Simulation summary

Calculations on C (No. 227) with PET-OMat-S (machine-learned potential) yield a V/N of 6 Å3/atom. Measurements on it find a volume of 5.67 Å³/atom (303 K, diffraction).

With GGA-PBEsol, we obtain for Ir2CS (No. 194) a V/N of 13 Å3/atom.

Calculations on wurtzite BP (at 4 GPa) with PET-OMAD-S (machine-learned potential) yield a V/N of 11 Å3/atom. As measured, BP (F-43m) at ambient pressure has a volume of 11.77 Å³/atom (diffraction).

With GGA-PBEsol, we obtain for AlBN2 (No. 160) (biaxially strained by +0.8% in the (0001) plane) a V/N of 8 Å3/atom.

Calculations on 2H-SiC (P63mc) (-2.25% biaxial strain in the (10-10) plane) with GGA-PBEsol yield a V/N of 10 Å3/atom. In experiments on unstrained SiC (P63mc), the volume is 10.34 Å³/atom (diffraction).

With MACE-MPA-0 (machine-learned potential), we obtain for Al3Pt2 (No. 164) (at 20 GPa) a V/N of 15 Å3/atom.

Calculations on TiMoC (I-4m2) with r2SCAN meta-GGA yield a V/N of 13 Å3/atom.

Calculations on hcp Lu with MACE-MPA-0 (machine-learned potential) yield a V/N of 29 Å3/atom. Experimentally, it has a volume of 29.69 Å³/atom (diffraction).